Benchmark for Ni(BrO4)2·6H2O (P-3)

### Volume
| source | value | notes |
|---|---|---|
| r2SCAN+rVV10 | 8.95 Å³/atom | calculated |
| measured | 9.55 Å³/atom | diffraction |
| measured | 10.04 Å³/atom | diffraction |